[r2SCAN] ordered Sc0.5Al0.5N [No. 156], at 5 GPa (remark: without LO-TO splitting): highest-frequency Γ mode without LO–TO splitting = 703 cm-1
[PBEsol] C40 chromium disilicide (remark: without LO-TO splitting): highest-frequency Γ mode without LO–TO splitting = 483 cm-1; vs measured: highest zone-centre phonon 456 cm⁻¹ (single crystal, 295 K, circularly polarised Raman)
[SevenNet-l3i5 (machine-learned potential)] ordered AlP0.5As0.25Sb0.25 [No. 25], -2% uniaxial strain along [010] (remark: without LO-TO splitting): highest-frequency Γ mode without LO–TO splitting = 385 cm-1
[rSCAN] SnI2 (tin diiodide), 2D sheet (remark: without LO-TO splitting): highest-frequency Γ mode without LO–TO splitting = 132 cm-1
[LDA] 1T-tin(IV) selenide [No. 164], -2.25% uniaxial strain along [1-100], other dimensions held (remark: without LO-TO splitting): highest-frequency Γ mode without LO–TO splitting = 250 cm-1
[EAM (force field)] L12 Pt3Ag (remark: without LO-TO splitting): highest-frequency Γ mode without LO–TO splitting = 188 cm-1
[PET-MAD-S 1.6+D3(BJ) (machine-learned potential)] LiBiBr4 [R-3m] (remark: without LO-TO splitting): highest-frequency Γ mode without LO–TO splitting = 228 cm-1
[PBEsol] w-boron nitride, +0.5% biaxial strain in the (10-10) plane (remark: without LO-TO splitting): highest-frequency Γ mode without LO–TO splitting = 1110 cm-1; vs measured: unstrained BN (hexagonal, AA' stacking, P63/mmc): highest zone-centre phonon 1367 cm⁻¹ (infrared spectroscopy)
[r2SCAN] ordered Cd0.5Hg0.5Se [No. 115], +1% biaxial strain in the (001) plane (remark: doubtful: differences from other cells or methods may come from unequal k-meshes, smearings or other settings; without LO-TO splitting): highest-frequency Γ mode without LO–TO splitting = 178 cm-1
[PET-OMat-S (machine-learned potential)] Sr2HfPbO6 [No. 123] (remark: without LO-TO splitting): highest-frequency Γ mode without LO–TO splitting = 728 cm-1
[PBEsol] ferroelectric LiTaO3 [R3c], +0.75% biaxial strain in the (0001) plane (remark: without LO-TO splitting): highest-frequency Γ mode without LO–TO splitting = 903 cm-1
[PBEsol] InGa2Sb3 [No. 119] (remark: without LO-TO splitting): highest-frequency Γ mode without LO–TO splitting = 208 cm-1